Compound & Space group & Case & experiment & Method & Result \\
\hline
Al$_4$NbTi & Amm2 & - & - & PW91 & energy of formation -0.34 eV per atom \\
stishovite (SiO2) & P42/mnm & -1.2% uniaxial strain along [110] & unstrained SiO2 (P42/mnm): volume 7.75 Å³/atom (diffraction) & r2SCAN meta-GGA & volume 7.7 Å³ per atom \\